First-principles data

CdS (space group P4₂/mnm) was studied in DD-r2SCANH, where its computed E_g^dir equals 2.678 eV. As measured, CdS (wurtzite, P63mc) has a band gap of 2.42 eV (at Γ).
C₄H₆N₄O₃Se₂ (space group P1̄) was studied in SCAN+rVV10, where its computed E_g^dir equals 3.527 eV.
N (space group P1̄) (-1.5% uniaxial strain along [010]) was studied in GAM, where its computed E_g^dir equals 6.916 eV. In the lab, N2 (Pa-3) shows an optical gap of 8.5 eV (film, 6 K, VUV absorption).
ordered In₀.₇₅Ga₀.₂₅S (space group P3m1) was studied in PBEsol+D3(BJ), where its computed E_g^dir equals 0.746 eV.
Within rVV10, C8H18N2Te4 (space group C2/m) (+1.5% biaxial strain in the (100) plane) is found to have a computed E_g^dir of 0.854 eV.
SnTe (space group Pnma) was studied in PBEsol (remark: doubtful: the gap is so narrow that the bands may be crossed or inverted), where its computed E_g^dir equals 0.268 eV. Measurements on SnTe (NaCl type, Fm-3m) find a band gap of 0.3 eV.
LaLuO₃ (space group P2/c) was studied in HISS, where its computed E_g^dir equals 6.104 eV. In experiments on LaLuO3 (perovskite, Pnma), the optical gap is 5.6 eV.
SnSbF₅ (space group P1) was studied in r2SCAN+rVV10, where its computed E_g^dir equals 4.124 eV.
Within LDA, rutile-type ZrO₂ is found to have a computed E_g^dir of 3.553 eV. In experiments on ZrO2 (monoclinic, P21/c), the smallest direct gap is 5.3 eV (electron energy loss spectroscopy).
A two-dimensional structure of ordered InSbS₀.₅Te₂.₅ (on the lattice of Bi2Sb2STe5) was studied in HSE06, where its computed E_g^dir equals 0.236 eV.
Within optB88-vdW, Pb₂HgS₂Cl₂ (space group C2/m) (+3% biaxial strain in the (001) plane) is found to have a computed E_g^dir of 2.311 eV.
Within HSE06, palmierite-type K₂PbMo₂O₈ is found to have a computed E_g^dir of 4.547 eV.
Pb2CdSnTe4 (space group R3m) was studied in r2SCAN, where its computed E_g^dir equals 0.853 eV.
Within HSE06, NaLa₂TaO₆ (space group P2₁/c) (+2.4% biaxial strain in the (100) plane) is found to have a computed E_g^dir of 5.701 eV.
MgPbZn₂Se₂S₂ (space group Cm) (on the lattice of MgHgZn2Se2S2) was studied in HSE06, where its computed E_g^dir equals 2.071 eV.
rhombohedral Lu6MoO12 (space group R-3) was studied in rMS-RPBEl, where its computed E_g^dir equals 2.166 eV.